WC predicts that cubic SrTiO3 (Pm-3m) has an atomic volume of 11.9 A^3/atom. In experiments on SrTiO3 (Pm-3m), the volume is 11.91 Å³/atom (diffraction).